Calculated properties

At the r2SCAN+rVV10 level, beta-In$_{2}$Se$_{3}$ (remark: doubtful) shows a near-Fermi-level density of states (DOS, window half-width ≈ 0.2 eV) of 0.054 states/eV per atom.
According to PET-OMat-S+D3(BJ) (machine-learned potential), Si$_{2}$N$_{2}$O (Cmc2$_{1}$, no. 36) has an average volume per atom of 11.9 Å^3/atom. In the lab, it shows a volume of 11.81 Å³/atom (diffraction).
According to PBE+U, Ag$_{2}$CoF$_{5}$ (C2/c, no. 15) has an average volume per atom of 14.2 Å^3/atom.
At the HSE06@PBE level, CuPt-ordered Ga$_{2}$PAs (R3m, no. 160) shows a theoretical E$_{gap}$ of 1.80 eV. As measured, Ga2PAs (alloy, F-43m) has a band gap of 2.0 eV (300 K).
At the DFT-LDA level, HfSiO$_{4}$ (P2, no. 3) (remark: doubtful: it includes the strain energy of another functional's geometry) shows a ΔE$_{f}$ of -3.23 eV/atom. As measured, HfSiO4 (I41/amd) has a formation enthalpy of -2050 kJ/mol, or -3.542 eV/atom (powder, 298 K, drop solution calorimetry).
At the optB88-vdW level, WC-type MoP shows an average volume per atom of 14.8 Å^3/atom. Experiment gives it a volume of 14.35 Å³/atom (diffraction).
According to rev-vdW-DF2, InBr (Cmcm, no. 63) (uniaxial strain ∥ [100]: +1%) has a unit cell dimension a of 4.555 Å, a cell length b of 12.33 Å, a c-axis lattice parameter of 4.597 Å, a calculated density of 5.010 g/cc, a mean nearest-neighbor separation of 3.030 Å and a shortest center-to-vertex distance in the In coordination polyhedron of 3.030 Å. As measured, InBr (Cmcm) has a = 4.46, b = 12.39, c = 4.73 Å (diffraction, on the paper's own axes). As measured, unstrained InBr (orthorhombic, Cmcm) has a density of 4.96 g/cm³.
At the rev-vdW-DF2 level, GeBi$_{2}$Sb$_{2}$Te$_{7}$ (P3m1, no. 156) (-0.8% (0001) biaxial strain) shows a unit cell dimension a of 4.312 Å, a c-axis lattice parameter of 24.03 Å, a calculated density of 6.984 g/cc, a mean nearest-neighbor separation of 3.047 Å, a shortest center-to-vertex distance in the Te coordination polyhedron of 3.002 Å and a d$_{max}$ from Te to its first coordination shell of 3.266 Å.
According to DFT (PBE), Ga$_{3}$AlAs$_{4}$ (P$\bar{4}$m2, no. 115) (-1% (001) biaxial strain) has a frequency of the lowest Γ-point optical mode (negative values denote imaginary frequencies) of 65.40 cm⁻¹.
At the r2SCANh level, GaAl5P3As3 (P3m1) shows a theoretical E$_{gap}$ of 2.15 eV.
At the DFT-LDA level, AsTe (Fm-3m) (-0.5% biaxial strain in the (111) plane) (remark: doubtful) shows a near-Fermi-level density of states (DOS, window half-width ≈ 0.2 eV) of 0.528 states/eV per atom and an average Fermi velocity of 14.87 10⁵ m/s.
At the PET-OMat-S (machine-learned potential) level, quartz (SiO$_{2}$) (P3$_{2}$21, no. 154) (+0.5% (0001) biaxial strain) shows an average volume per atom of 13.4 Å^3/atom. Experiment gives unstrained SiO2 (P3221) a volume of 12.56 Å³/atom (298 K, diffraction).
At the DFT (PBEsol) level, Nb$_{2}$N$_{2}$O (I4/mmm, no. 139) (external pressure of 4.5 GPa) shows an average volume per atom of 15.4 Å^3/atom.
At the DFT (PBEsol) level, Pt$_{4}$GeSi$_{3}$ (Pm, no. 6) (+1% biaxial (010) strain at constant perpendicular cell length) shows a mean nearest-neighbor separation of 2.436 Å, a shortest center-to-vertex distance in the Ge coordination polyhedron of 2.516 Å and a d$_{max}$ from Ge to its first coordination shell of 2.934 Å.
At the HSE06@PBE level, trigonal Se (P3$_{2}$21, no. 154) shows a theoretical E$_{gap}$ of 1.62 eV. Experimentally, it has a band gap of 1.74 eV.
At the PBE+D3(BJ) level, 1T-NiTe2 (P-3m1) (+2% biaxial strain in the (0001) plane) shows a strain along the (0001) plane normal of -2.065 %.